Simulation summary

## CsGdSiS4 (space group P212121)
r2SCAN+rVV10 results
volume: 26.7 Å³/atom
observed: volume = 27.00 Å³/atom (diffraction)

## RhAsTe (space group Pca2₁, no. 29)
DFT (r2SCAN) results
volume: 19.9 Å³/atom

## CsAgZn₂Cl₆ (space group C2/c, no. 15)
r2SCAN+rVV10 results
volume: 27.1 Å³/atom

## C₁₃H₁₁NO₃S (space group P-1, no. 2)
r2SCAN+rVV10 results
volume: 9.6 Å³/atom

## La3ZnSi2 (space group Pnma)
DFT (r2SCAN) results
volume: 26.6 Å³/atom

## Ba₃Ca₇Ga₄ (space group C2/m, no. 12)
DFT (r2SCAN) results
volume: 35.6 Å³/atom

## RbH₃As₄O₁₂ (space group P1, no. 1)
DFT (r2SCAN) results
volume: 12.7 Å³/atom

## Li₃CrPu₂S₆ (space group C2/m, no. 12)
DFT (r2SCAN) results
volume: 19.8 Å³/atom